Crystal & Space group & System & Functional & Remark & Result & lab value \\
\hline
Sn$_{4}$Pb$_{2}$S$_{3}$Se$_{3}$ & P3m1, No. 156 & - & hybrid DFT (HSE06) & - & calculated gap between filled and empty levels 0.148 eV & - \\
PdCr2Te4 & I41/amd & neutral Pd-on-Te antisite, 28-atom cell & hybrid DFT (HSE06) & - & density of states within about 0.4 eV of the Fermi level 0.433 states/eV per atom; spin polarisation near the Fermi level -14.40 %; net spin moment of the cell 24.4 μB; largest spin moment on one atom 3.455 μB & - \\
cubic double perovskite MoYBa$_{2}$O$_{6}$ & - & - & DFT (r2SCAN) & - & lattice constant a 8.391 Å; density 6.246 g/cm³; mean distance to the nearest neighbour 2.192 Å; shortest distance between two atoms 1.964 Å & a = 8.392 Å (297.8 K, neutron powder diffraction) \\
Ga$_{2}$AgPtSr (100) surface & P4/nmm, No. 129 & film 6.6 angstroms in thickness & r2SCAN-L & - & work function 3.59 eV & - \\
AlAgMg$_{2}$Se$_{4}$ (100) surface & I$\bar{4}$2m, No. 121 & film 5.9 angstroms in thickness & DFT (PBEsol) & - & ionization potential 5.77 eV & - \\
NiIrCr (010) surface & P2$_{1}$/m, No. 11 & film 10.4 angstroms in thickness & DFT-LDA & doubtful: it includes the strain energy of another functional's geometry & surface energy 2.90 J/m2 & - \\
HfTe & P4/nmm & - & hybrid DFT (HSE06) & - & calculated band gap 0.00 eV & - \\
chalcopyrite ZnGeP$_{2}$ & - & Ir$_{\mathrm{Zn}}$ center, sublattice concentration 1/8 & TM & doubtful & net spin moment of the cell 0.177 μB; largest spin moment on one atom 0.048 μB & - \\
Al$_{2}$Tl$_{4}$Mg$_{3}$ & C2/m, No. 12 & - & MACE-MPA-0 (machine-learned potential) & - & formation energy 0.11 eV/atom & - \\
NbTaSrBaO$_{6}$ & F$\bar{4}$3m, No. 216 & - & SevenNet-l3i5 (machine-learned potential) & doubtful: the cell and its end members may not have kept one structure & energy of mixing from Ba2TaNbO6 and Sr2TaNbO6 in the Fm-3m structure 3.393 meV/atom & - \\
GaCoZr & P$\bar{6}$2m, No. 189 & - & DFT (PBEsol) & - & volume 15.0 Å³/atom & - \\
B2 CoAl & Pm-3m & Cd substituting for Co, 1 in 16 & DFT (r2SCAN) & - & density of states within about 0.4 eV of the Fermi level 0.396 states/eV per atom; spin polarisation near the Fermi level 37.28 %; net spin moment of the cell 6.21 μB; largest spin moment on one atom 0.654 μB & - \\
In6GaP6Sb & Cm & neutral Sb-on-In antisite (site 6 of 6), 42-atom cell, from the pure elements & WC & doubtful: it includes the strain energy of another functional's geometry & formation energy 2.09 eV & - \\
Ag2SnSe3 & Cmc21 & (010) surface, 3.7 Å film & hybrid DFT (HSE06) & - & mean distance to the nearest neighbour 2.507 Å; distance between the film's outermost nuclei 1.968 Å; shortest distance between two atoms 2.457 Å & - \\
BaCuCrAs2 & I-4m2 & (100) surface, 8.1 Å film & HISS & doubtful: it includes the strain energy of another functional's geometry & surface energy 0.87 J/m2 & - \\
Hf$_{3}$Ge$_{2}$ (101) surface & P4/mbm, No. 127 & film 9.7 angstroms in thickness & hybrid DFT (HSE06) & doubtful: it includes the strain energy of another functional's geometry & surface energy 2.31 J/m2 & - \\
stillwellite-type SrBPO$_{5}$ & - & - & hybrid DFT (HSE06) & - & calculated band gap 7.45 eV & - \\
Zn$_{2}$Cd$_{2}$S$_{3}$Se & R3m, No. 160 & Sb$_{\mathrm{Cd}}$ center (site 1 of 2), sublattice concentration 1/8 & HISS & doubtful: the run may have ended in a false, metastable or unconverged electronic or spin state & calculated widest gap near the Fermi level 1.698 eV; calculated gap between filled and empty levels 0.000 eV & - \\
CrAgSrSe$_{3}$ & P2$_{1}$/m, No. 11 & - & DFT (r2SCAN) & - & lattice constant a 7.665 Å; lattice constant b 3.991 Å; lattice constant c 9.319 Å & - \\
Cd2HgSSe2 & P3m1 & (11-20) surface, 10.6 Å film & vdW-DF-cx & - & electron affinity 4.73 eV & - \\
CoMn$_{2}$Ge & F$\bar{4}$3m, No. 216 & - & PBEsol+DMFT & - & largest lasting moment of a d shell in the paramagnet 3.318 μB; largest instantaneous moment of a d shell 3.522 μB & - \\
Li5PbNb2O8 & P2 & middle pair & HISS & doubtful: it includes the strain energy of another functional's geometry & interaction energy of the pair (negative for attraction) -0.149 eV & - \\
Li$_{4}$HF$_{3}$ & Pm$\bar{3}$m, No. 221 & neutral V$_{\mathrm{H}}$ center, cell size N$_{atoms}$ = 32 & hybrid DFT (HSE06) & - & calculated widest gap near the Fermi level 3.882 eV; calculated gap between filled and empty levels 2.397 eV; net spin moment of the cell 1 μB; largest spin moment on one atom 0.016 μB & - \\
CdCuGd (10$\bar{1}$0) surface & P$\bar{6}$2m, No. 189 & film 12.8 angstroms in thickness & DFT (r2SCAN) & - & magnetic moment 2.68 μB/atom & - \\